Cu2Ag (P63/mmc); DFT (r2SCAN); electronic density of states near the Fermi level (within about 0.2 eV) 0.266 states/eV per atom
cubic Li2ZnSi (F-43m, #216); vdW-DF-cx (remark: without LO-TO splitting); highest phonon wavenumber at q = 0 (without LO–TO splitting) 405 1/cm
triclinic C10H14O4Pt (P-1, #2), at 2 GPa; optB88-vdW (remark: doubtful); mh* (harmonic average over directions) 1.584 mₑ
Y2Nb2CSi2 (C2/m); DFT (r2SCAN); cell volume per atom 18.8 Å³/atom
trigonal Ga3B3As4P2 (P3m1, #156); TASK; mh* (harmonic average over directions) 0.246 mₑ
rhombohedral ordered In0.6Al0.4P (R3m, #160), -3% biaxial strain in the (11-20) plane, other dimensions held; optPBE-vdW; mh* (harmonic average over directions) 0.278 mₑ
hexagonal titanium(II) sulfide (P63/mmc, #194); hybrid DFT (HSE06); heat of formation -1.55 eV/atom; vs experimental value: formation enthalpy -63.4 kcal/mol (298 K)
UPt4B (P6/mmm), +1% biaxial strain in the (11-20) plane; DFT (r2SCAN) (remark: doubtful); cell volume per atom 16.5 Å³/atom
cubic TiCoPtZn (F-43m, #216), on the lattice of TiCoNiZn; DFT (LDA); calculated bandgap 0.00 eV
tetragonal copper(II) molybdate (P4/nbm, #125); DFT (r2SCAN); cell volume per atom 10.5 Å³/atom; vs experimental value: CuMoO4 (P-1): volume 12.68 Å³/atom (diffraction)
Li2ThAs2 (P-3m1); DFT (r2SCAN); elastic stiffness coefficient c13 30.18 GPa; elastic stiffness coefficient c33 93.32 GPa; elastic stiffness coefficient c44 34.00 GPa; Voigt-Reuss-Hill Poisson ratio ν_VRH 0.220; longitudinal wave speed cL in a polycrystal 4.261 km s⁻¹; S-wave velocity of the polycrystalline material 2.554 km s⁻¹
orthorhombic V6CrRu (Cmmm, #65); SevenNet-l3i5 (machine-learned potential) (remark: without LO-TO splitting); highest phonon wavenumber at q = 0 (without LO–TO splitting) 280 1/cm
trigonal PbGeSeO6 (P312, #149), -1.5% uniaxial strain along [0001]; Hartree-Fock; calculated bandgap 10.56 eV
tetragonal Co4NiAl5 (P4/mmm, #123); vdW-DF-C09; cell volume per atom 11.5 Å³/atom
tetragonal KLaZrSnO6 (P-42c, #112); DFT-PBEsol (remark: doubtful); mh* (harmonic average over directions) 1.544 mₑ
tetragonal MgIrAgIn (P-42m, #111); MACE-MPA-0 (machine-learned potential); Voigt–Reuss–Hill shear modulus 29.43 GPa; Young's modulus (Voigt–Reuss–Hill average) 81.07 GPa; highest zone-center phonon frequency of the computed cell 246.6 1/cm; energy per atom referenced to the F-43m atomic arrangement 3.057 meV atom⁻¹; Voigt-Reuss-Hill Poisson ratio ν_VRH 0.377; longitudinal wave speed cL in a polycrystal 3.777 km s⁻¹
Ti6TeS (Amm2), Amm2 order with 67% unlike pairs; MS1 (remark: doubtful: it includes the strain energy of another functional's geometry); total energy minus that of the Amm2 configuration in which 0% of pairs are unlike 9.035 meV atom⁻¹
orthorhombic CaCoOS (Cmc21, #36); DFT-PBEsol; maximum spin magnetic moment on a single atom 1.889 Bohr magnetons; vs experimental value: CaCoOS (P63mc): ordered moment 2.72 μB (for Co, 8 K, neutron powder diffraction)
triclinic C9H5N (P-1, #2), at 1 GPa; HSE06+D3(BJ) (remark: doubtful); mh* (harmonic average over directions) 4.047 mₑ
tetragonal Au4Cu3 (I4/mmm, #139); PET-MAD-S 1.6 (machine-learned potential) (remark: doubtful: it relaxed to a cell whose proportions differ from the given one's by over 8%); Voigt–Reuss–Hill shear modulus 31.26 GPa; Young's modulus (Voigt–Reuss–Hill average) 86.55 GPa; elastic stiffness coefficient c11 164.9 GPa; elastic stiffness coefficient c12 102.5 GPa; elastic stiffness coefficient c13 115.5 GPa; elastic stiffness coefficient c33 132.2 GPa
cubic Cs2KGaF6 (Fm-3m, #225), +3% uniaxial strain along [001]; hybrid DFT (HSE06); calculated Eg (direct) 8.379 eV; ΔE vs. the undeformed cell 2.231 meV atom⁻¹; axial stress under uniaxial loading (tensile positive) 1.393 GPa
rhombohedral ZrSnSi4CGe5 (R3, #146); DFT (r2SCAN); calculated bandgap 0.00 eV
rhombohedral Ga2AlB2P5 (R3m, #160), -2% uniaxial strain along [0001]; DFT (r2SCAN); calculated bandgap 0.95 eV
orthorhombic Ta11Cr (Cmmm, #65), -0.8% biaxial strain in the (100) plane; DFT (r2SCAN); cell volume per atom 17.5 Å³/atom